Calculated properties

## rhombohedral GaAlBiYO₆ [R3, No. 146]
DFT-PBEsol results
E_form: -2.5 eV atom⁻¹

## monoclinic Bi₃SbSe₂Te₄ [Cm, No. 8], 2D sheet, 1-layer slab
SevenNet-0+D3(BJ) (machine-learned potential) results
E_form: -0.2 eV atom⁻¹

## In2SiGeO7 [Cm]
MACE-MPA-0 (machine-learned potential) results
E_form: -2.1 eV atom⁻¹

## orthorhombic GeSi₅ [Imm2, No. 44]
optB88-vdW results
remark: doubtful: it includes the strain energy of another functional's geometry
E_form: 0.0 eV atom⁻¹

## B2 cobalt aluminide
DFT (LDA) results
E_form: -0.7 eV atom⁻¹
expt.: formation enthalpy -26.4 kcal/mol (CsCl type)

## rhombohedral zinc metasilicate (ZnSiO₃) [R32, No. 155]
revPBE+D3 results
E_form: -2.1 eV atom⁻¹
expt.: ZnSiO3 (phase not stated): formation enthalpy -1260 kJ/mol, or -2.612 eV/atom (298 K)

## rhombohedral bismuth telluride (Bi₂Te₃) [R-3m, No. 166]
DFT (LDA) results
E_form: -0.2 eV atom⁻¹
expt.: formation enthalpy -79 kJ/mol (trigonal)

## GeBi2Te4 [R3m], sheet, 1 layer
DFT-r2SCAN results
remark: doubtful: it includes the strain energy of another functional's geometry
E_form: -0.2 eV atom⁻¹

## reidite (ZrSiO4) [I41/a]
SevenNet-0 (machine-learned potential) results
E_form: -3.0 eV atom⁻¹
expt.: ZrSiO4 (zircon, I41/amd): formation enthalpy -2033.4 kJ/mol

## tetragonal Ti₂PbSrO₆ [I-42m, No. 121]
DFT-r2SCAN results
E_form: -3.0 eV atom⁻¹

## tetragonal CuSn₂O₃ [P4/nmm, No. 129], 2D sheet, 1-layer slab
MACE-MPA-0 (machine-learned potential) results
remark: doubtful: it includes the strain energy of another functional's geometry
E_form: -1.1 eV atom⁻¹

## monoclinic SnGeBi₄Te₈ [C2/m, No. 12]
rev-vdW-DF2 results
E_form: -0.2 eV atom⁻¹

## monoclinic Mo₂WS₆ [Cm, No. 8], 2D sheet, 1-layer slab
DFT (LDA) results
remark: doubtful: it includes the strain energy of another functional's geometry
E_form: -1.0 eV atom⁻¹

## monoclinic Ni₂PdPtSiGe₃ [Pm, No. 6]
SCAN results
remark: doubtful: it includes the strain energy of another functional's geometry
E_form: -0.5 eV atom⁻¹

## wurtzite aluminum nitride
DFT-r2SCAN results
E_form: -1.6 eV atom⁻¹
expt.: formation enthalpy -318 kJ/mol (298 K, Kubaschewski thermochemical tables)

## orthorhombic GeCSi₄ [C222₁, No. 20]
PET-OMAD-S (machine-learned potential) results
E_form: 0.1 eV atom⁻¹

## rhombohedral magnesium metastannate (MgSnO₃) [R32, No. 155]
SevenNet-0 (machine-learned potential) results
E_form: -2.1 eV atom⁻¹

## Sc4InN5 [C2/m]
r2SCAN+D3(BJ) results
E_form: -1.8 eV atom⁻¹

## vacancy-ordered double perovskite potassium hexabromoplatinate(IV)
PET-MAD-S 1.6 (machine-learned potential) results
E_form: -1.3 eV atom⁻¹
expt.: formation enthalpy -1021.3 kJ/mol, or -1.1761 eV/atom (298 K)

## orthorhombic perovskite strontium zirconate [Pnma, No. 62]
DFT-PBE results
remark: doubtful: it includes the strain energy of another functional's geometry
E_form: -3.4 eV atom⁻¹
expt.: formation enthalpy -1767.3 kJ/mol (298 K)

## monoclinic In₄Te₂SeS [Cm, No. 8]
DFT (LDA) results
remark: doubtful: it includes the strain energy of another functional's geometry
E_form: -0.4 eV atom⁻¹

## SnPtSe4 [C2/m]
PET-OMAD-S (machine-learned potential) results
remark: doubtful: it includes the strain energy of another functional's geometry
E_form: -0.4 eV atom⁻¹

## 2H-SiGe
DFT-PBE results
E_form: 0.0 eV atom⁻¹

## orthorhombic CuSrBaO₃ [Pmmn, No. 59]
DFT-PBE results
E_form: -2.0 eV atom⁻¹

## monoclinic Na₂K₂H₄Se₃S [Cm, No. 8]
DFT-PBE results
E_form: -0.6 eV atom⁻¹

## monoclinic Ta₃NbO₈ [C2/m, No. 12]
MACE-MPA-0 (machine-learned potential) results
E_form: -2.7 eV atom⁻¹

## trigonal AlGaNP [P3m1, No. 156]
DFT (LDA) results
remark: doubtful: it includes the strain energy of another functional's geometry
E_form: -0.6 eV atom⁻¹

## zinc-blende iron mononitride
DFT-PBEsol results
E_form: -0.3 eV atom⁻¹

## hexagonal TaVC₂ [P-6, No. 174]
DFT-PBEsol results
E_form: 0.0 eV atom⁻¹

## HfWO4 [Pc]
revTPSS results
remark: doubtful: it includes the strain energy of another functional's geometry
E_form: -2.5 eV atom⁻¹

## triclinic Hf₂SiGeO₈ [P-1, No. 2]
DFT (LDA) results
E_form: -3.2 eV atom⁻¹

## monoclinic Mo₂Te₃S [Cm, No. 8], 2D sheet, 1-layer slab
DFT (LDA) results
remark: doubtful: it includes the strain energy of another functional's geometry
E_form: -0.3 eV atom⁻¹